DFT results

Crystal; Space group; System; Method; Remark; Result; measured
Co3AgCu4In4; No. 156; -; r²SCAN; -; net moment 0.37 μB per atom; -
BaNa2GeSSe3; Cm; +2% biaxial strain in the (001) plane; GGA-PBEsol; -; mean electron mass 0.47 electron masses; -
C4H6N6O3; No. 15; biaxial ε∥ = +2.4%, (001) plane; rVV10; -; "energy relative to the unstrained cell 1.290 meV/atom; mean in-plane stress, positive in tension 0.860 GPa"; -
Y5N3O3; No. 25; -; GGA-PBEsol; without LO-TO splitting; top optical phonon 703 cm⁻¹; -
Ta2NbMo3; I4/mmm; I4/mmm order with 67% unlike pairs; PET-OMat-S (machine-learned potential); -; "shear modulus (Hill average) 57.79 GPa; Young's modulus (Hill average) 159.3 GPa; highest zone-centre vibration of the computed cell 238.0 cm⁻¹; energy relative to the P4/mmm order 0.740 meV/atom; Poisson's ratio (Hill average) 0.379; longitudinal speed of sound in a polycrystal 4.928 km/s"; -
Na2SiMoN4; No. 82; -; r2SCAN+D3(BJ)-ATM; doubtful; hole mass (harmonic mean over directions) 1.627 m_e; -
MnFe4Pt3Ni4; No. 47; -; MACE-MPA-0 (machine-learned potential); -; bulk modulus 186 GPa; -
CdSnAs2; Ama2; +1.5% biaxial strain in the (001) plane, other dimensions held; GGA-PBEsol; -; "density of states within about 0.4 eV of the Fermi level 0.150 states/eV per atom; energy relative to the unstrained cell 4.103 meV/atom; mean in-plane stress, positive in tension 1.619 GPa"; -
CaCoAgSi2; No. 119; -; HSE; -; energy of formation -0.33 eV per atom; -
Ta3Au3Zn3Al2Ga; No. 2; -; r²SCAN; -; energy of formation -0.19 eV per atom; -
FeRhPd2; No. 123; parallel spin configuration; GGA-PBEsol; -; net moment 1.06 μB per atom; -
AgBiF4; Pmn21; -; PBE0@PBE; -; calculated smallest direct gap 4.944 eV; -
HfZr4Zn; No. 123; -; PET-OMat-S (machine-learned potential); -; bulk modulus 90 GPa; -
VMoNi4; No. 59; -; HSE; -; density of states within about 0.4 eV of the Fermi level 0.518 states/eV per atom; -
Ti2Pt3; No. 63; -; PET-OMat-S (machine-learned potential); -; lowest optical phonon at the zone centre (negative if imaginary) 49.86 cm⁻¹; -
NiCo2; No. 227; using the RhCo2 cell parameters; BEEF-vdW; -; net moment 1.39 μB per atom; -
Sc4CSeS2; No. 67; -; HSE; doubtful: it includes the strain energy of another functional's geometry; energy relative to the I4/mmm order 12.67 meV/atom; -
Sn3Te4; No. 166; using the Pt3Te4 cell parameters; HSE; -; calculated band gap 0.00 eV; -
VCu3; No. 59; -; GGA-PBEsol; -; "density of states within about 0.2 eV of the Fermi level 0.544 states/eV per atom; shear modulus (Hill average) 74.00 GPa; Young's modulus (Hill average) 195.6 GPa; energy relative to the Fm-3m structure -10.69 meV/atom; Poisson's ratio (Hill average) 0.322; longitudinal speed of sound in a polycrystal 5.746 km/s"; -
C6N4; No. 14; P = 2 GPa; r2SCAN+rVV10; -; calculated smallest direct gap 2.230 eV; -
Zr5S8; No. 166; -; MACE-MPA-0 (machine-learned potential); -; volume 21.3 Å³ per atom; -
TiZrVTe6; No. 8; biaxial ε∥ = -0.8%, (001) plane; HSE; -; net moment 0.20 μB per atom; -
CrTi2NbN4; Cm; spins up-up-down; r²SCAN; -; net moment 0.11 μB per atom; -
hcp Cu; No. 194; -; GGA-PBEsol; -; bulk modulus 165 GPa; Cu (phase not stated): bulk modulus = 137 GPa (measurement temperature between 1 and 300 K)
Ga2AsTe; No. 194; -; HSE; -; energy of formation -0.15 eV per atom; -
HfZrVSe6; No. 146; using the HfZrVS6 cell parameters; MGGAC; -; net moment 0.13 μB per atom; -
V3GeN; No. 63; biaxial ε∥ = +2.4%, (001) plane; r²SCAN; -; "lattice constant a 3.102 Å; lattice constant b 10.27 Å; lattice constant c 7.583 Å; density 6.585 g/cm³; mean distance to the nearest neighbour 2.105 Å; shortest distance from V to its first shell of neighbours 1.940 Å"; -
Mo3S4; R-3; -1.5% uniaxial strain along [1-100]; BEEF-vdW; -; volume 19.5 Å³ per atom; unstrained Mo3S4 (R-3): volume = 18.99 Å³/atom (diffraction)
Nb5Ag2; No. 139; biaxial ε∥ = -2.4%, (110) plane; r²SCAN; -; strain normal to the (110) plane 2.392 %; -
PtCoCu2Al6; No. 156; -; GGA-PBEsol; -; volume 14.6 Å³ per atom; -
PdAs2O6; No. 162; biaxial ε∥ = -0.5%, (10-10) plane; r²SCAN; -; volume 10.5 Å³ per atom; -
Pb4S3Se; Amm2; -; M05; -; calculated band gap 2.14 eV; -